cubic TiNbCl₆ (Fm3̄m, No. 225) / SevenNet-0 (machine-learned potential) / cell volume per atom: 28.8 Å³/atom
hexagonal Ti₂Mo₂C₃Si (P6₃/mmc, No. 194), (0001) plane strained biaxially by -2.4% / PBE / cell volume per atom: 11.3 Å³/atom
CoAg (P63/mmc), spins alternating (0001) planes / PBE / cell volume per atom: 14.6 Å³/atom
PbSnSSe (R3m), +0.8% biaxial strain in the (0001) plane / LAK (remark: doubtful: it relaxed to a cell whose proportions differ from the given one's by over 8%) / cell volume per atom: 30.7 Å³/atom
cubic ordered AlSb₀.₇₅P₀.₂₅ (P4̄3m, No. 215), (001) plane strained biaxially by -3% / PBEsol / cell volume per atom: 26.0 Å³/atom
CrAsO4 (I-4) / r2SCAN / cell volume per atom: 16.0 Å³/atom
hexagonal TlSe (P6₃/mmc, No. 194), B4-type starting model / PET-OMAD-S (machine-learned potential) / cell volume per atom: 32.2 Å³/atom; vs experiment: TlSe (I4/mcm): volume = 28.02 Å³/atom (diffraction)
tetragonal SrPbZrTiO₆ (P4mm, No. 99), [001] axis strained uniaxially by +3% / MACE-MPA-0 (machine-learned potential) / cell volume per atom: 14.1 Å³/atom
monoclinic InVSe₄ (P2₁/c, No. 14), [010] axis strained uniaxially by -1% / MACE-MPA-0 (machine-learned potential) / cell volume per atom: 22.3 Å³/atom
orthorhombic EuY₃Pd₄Ge₄ (Pmmn, No. 59) / PBE+U / cell volume per atom: 20.2 Å³/atom
shcherbinaite (V₂O₅) / PBE / cell volume per atom: 13.3 Å³/atom; vs experiment: volume = 12.91 Å³/atom (diffraction)
cubic perovskite LiTaO₃ / PBEsol / cell volume per atom: 12.2 Å³/atom; vs experiment: LiTaO3 (R3c): volume = 10.57 Å³/atom (293 K, diffraction)
monoclinic ordered Ta₀.₂Nb₀.₈C (C2/m, No. 12) / r2SCAN / cell volume per atom: 11.2 Å³/atom
orthorhombic HfTaTiN₃ (Imm2, No. 44) / SevenNet-0 (machine-learned potential) / cell volume per atom: 10.8 Å³/atom
tetragonal AlNbO₄ (I4̄m2, No. 119) / SevenNet-l3i5 (machine-learned potential) / cell volume per atom: 11.9 Å³/atom
wurtzite CdSe (P63mc), -1.6% biaxial strain in the (11-20) plane / PET-OMAD-S (machine-learned potential) / cell volume per atom: 27.8 Å³/atom; vs experiment: unstrained CdSe (P63mc): volume = 28.05 Å³/atom (diffraction)